Calculated properties

Zn4Au4MgLiBa2 [#12] by vdW-DF2 → electronic density of states near the Fermi level (within about 0.4 eV) 0.447 states/eV per atom
PdHfSrAs2 [#119] by HISS → theoretical band-gap energy 0.52 eV
CaF2 [Fm-3m], -1% uniaxial strain along [110] by r²SCAN+D4 → cell volume per atom 13.3 Å³/atom [expt.: unstrained CaF2 (Fm-3m): volume 13.59 Å³/atom (diffraction)]
Al6As5Sb [#156] by PET-OMat-S+D3(BJ) (machine-learned potential) (remark: without LO-TO splitting) → highest-frequency Γ mode without LO–TO splitting 386 cm⁻¹
Cd2PbS3 [#44] by MGGAC (remark: doubtful) → m_h* (harmonic average over directions) 1.410 m0
Na2CN2 (sodium carbodiimide) [#12] by PET-MAD-S 1.6 (machine-learned potential) → cell volume per atom 12.8 Å³/atom
Pd10VTa [#12] by LDA (remark: doubtful: it includes the strain energy of another functional's geometry) → heat of formation -0.30 eV per atom
Mg4SrGe3 [#123] by vdW-DF-C09 → heat of formation -0.46 eV per atom
ordered K2Si0.5Ge0.5As2 [#23] by HSE06 → average distance between Ge and its 4 nearest neighbours 2.453 angstrom
GaSnInF6 [#143] by TASK → electron band mass 0.79 m0
IrMo2Si3 [#123] by HSE06 → electronic density of states near the Fermi level (within about 0.2 eV) 0.497 states/eV per atom
In2AgPSe2 [#119], (001) biaxial strain, ε = -0.5% by r²SCAN (remark: without LO-TO splitting) → highest-frequency Γ mode without LO–TO splitting 316 cm⁻¹
BaSr2S3 [P-3m1] by r²SCAN+D3(BJ) → heat of formation -2.54 eV per atom
Hg3SSeTe [#8], lattice fixed to that of Cd3SSeTe by PBEsol → theoretical band-gap energy 0.00 eV
Rb2AgRhH6 [P-3m1] by r²SCAN → unit-cell parameter a 5.968 angstrom, lattice parameter c 5.305 angstrom, density 3.935 g cm⁻³, average nearest-neighbor distance ⟨d_NN⟩ 1.993 angstrom, smallest first-neighbour distance of hydrogen 1.673 angstrom, first-shell H bond distance (max.) 1.673 angstrom
In2Zr3Si [#123], lattice fixed to that of Zr3In2Al by HSE06 → theoretical band-gap energy 0.00 eV